{"compound": "MoSeTe", "system": "freestanding sheet, 180°-twisted bilayer, Se-on-Mo stacking", "method": "DFT-HSE06", "remark": "doubtful", "electron affinity χ [eV]": 3.33}
{"compound": "cobalt diiodide (CoI2)", "system": "freestanding sheet", "method": "DFT (LDA)", "remark": "doubtful: it includes the strain energy of another functional's geometry", "E_f [eV per atom]": -0.30}
{"compound": "Bi2Te3", "system": "sheet", "method": "HSEsol", "calculated lowest direct band-gap energy E_dir [eV]": 1.735}
{"compound": "CoNiCu", "space_group": "Imm2", "method": "DFT-PBEsol", "calculated bandgap [eV]": 0.00}
{"compound": "RuIr", "space_group": "P4/mmm", "system": "1/1 superlattice", "method": "DFT (LDA)", "N(E) within ~0.4 eV of E_F [states/eV per atom]": 0.888, "direction-averaged ω_p [eV]": 10.22, "unscreened plasma energy in the basal plane [eV]": 10.31, "intraband plasma frequency ω_p (E ∥ c) [eV]": 10.04, "(ρλ)_avg over directions [10⁻¹⁶ Ω m²]": 3.861, "basal-plane resistivity scaling figure of merit (ρ_0λ) [10⁻¹⁶ Ω m²]": 3.764}
{"compound": "Al2GeI2", "system": "freestanding sheet, bilayer, parallel stacking, I over I", "method": "PBE+D3(BJ)", "lattice parameter a [Å]": 3.874, "average nearest-neighbor distance [Å]": 2.741, "vertical distance between the top and bottom atoms [Å]": 17.03, "distance between the centres of the two layers [Å]": 10.54}
{"compound": "zinc-blende AlAs", "space_group": "F-43m", "method": "MACE-MPA-0 (machine-learned potential)", "volume per atom [Å³ per atom]": 23.4, "measured": "volume 22.67 Å³/atom (diffraction)"}
{"compound": "ordered WHf0.5Ti0.5O4", "space_group": "Pmmm", "system": "1/1 superlattice", "method": "PET-OMAD-S (machine-learned potential)", "volume per atom [Å³ per atom]": 11.3}
{"compound": "NaCuIn2I8", "space_group": "P3m1", "system": "1 + 1 superlattice", "method": "PBE+D3(BJ)", "N(E) within ~0.4 eV of E_F [states/eV per atom]": 0.747, "electron spin polarization in an energy window around E_F [%]": -3.67, "largest on-site spin moment [μB]": 0.098}
{"compound": "HCdOBr", "space_group": "P63mc", "method": "DFT-PBEsol", "m_h* (harmonic average over directions) [m_0]": 1.052}
{"compound": "Al3Ga3P2As4", "space_group": "Pmn21", "system": "2/2 superlattice", "method": "DFT-PBE", "E_f [eV per atom]": -0.44}
{"compound": "FeCuNi2", "space_group": "P2/m", "method": "DFT-PBE", "density ρ [g/cc]": 8.615, "average nearest-neighbor distance [Å]": 2.494, "lattice parameter a [Å]": 4.377, "b-axis lattice constant [Å]": 2.515, "c-axis length [Å]": 4.444, "β angle of the conventional unit cell [°]": 111.1}
{"compound": "ordered MgS0.5Te0.5", "space_group": "R3m", "method": "MS2", "remark": "doubtful", "m_h* (harmonic average over directions) [m_0]": 0.481}
{"compound": "ordered InAs0.25P0.25Sb0.5", "space_group": "P222", "system": "3/3 superlattice", "method": "DFT-PBE", "E_f [eV per atom]": -0.15}
{"compound": "In2AlGaSSe3", "space_group": "P3m1", "system": "2 + 2 superlattice", "method": "PBE+D3(BJ)", "calculated bandgap [eV]": 0.62}
{"compound": "Pt6SbAs", "space_group": "P4/nmm", "system": "2 + 2 superlattice", "method": "DFT-PBE", "N(E) within ~0.4 eV of E_F [states/eV per atom]": 0.471}
{"compound": "Sb2SeTe2", "system": "freestanding sheet", "method": "DFT (LDA)", "remark": "doubtful: it includes the strain energy of another functional's geometry", "E_f [eV per atom]": -0.08}
{"compound": "SrGaSi", "space_group": "Pmna", "system": "2/2 superlattice", "method": "DFT-r2SCAN", "E_f [eV per atom]": -0.48}
{"compound": "Zn6SSe5", "space_group": "Cm", "method": "DFT-r2SCAN", "electron effective mass m* [m_0]": 0.14}
{"compound": "CoNiAsP", "space_group": "P3m1", "system": "1 + 1 superlattice", "method": "DFT-PBE", "volume per atom [Å³ per atom]": 13.2}
{"compound": "ZrSnSi4C2Ge4", "space_group": "Pmm2", "system": "1/1 superlattice", "method": "DFT-PBEsol", "remark": "doubtful", "N(E) within ~0.4 eV of E_F [states/eV per atom]": 0.329}
{"compound": "FePtPdNi", "space_group": "Pmmm", "method": "MACE-MPA-0 (machine-learned potential)", "E_f [eV per atom]": -0.14}
{"compound": "cadmium(II) iodide (CdI2)", "system": "freestanding sheet, 2L, parallel, top-layer I over bottom-layer Cd", "method": "PBE+D3(BJ)", "E_vac − E_VBM [eV]": 6.25}
{"compound": "CdZnAsI", "space_group": "R3m", "method": "DFT-HSE06", "calculated bandgap [eV]": 0.52}